- BiNi3F12 in Im-3m: PBE+U net spin moment 0.31 Bohr magnetons per atom
- InAlO3 in R3c: r²SCAN (remark: without LO-TO splitting) highest optical phonon frequency at Γ 698 cm⁻¹
- cubic perovskite F$_3$KMn in Pm-3m: PBE (remark: not the ground state) V/N 15.3 Å^3/atom; vs experiment: volume 14.70 Å³/atom (298 K, diffraction)
- HfNb$_2$O$_9$Pb$_3$ in Cmmm, (001) in-plane biaxial strain of -2%: PBEsol density of states within about 0.4 eV of the Fermi energy 0.302 states/eV per atom, strain-induced change in total energy 14.53 meV/atom, average in-plane stress (tensile positive) -8.815 GPa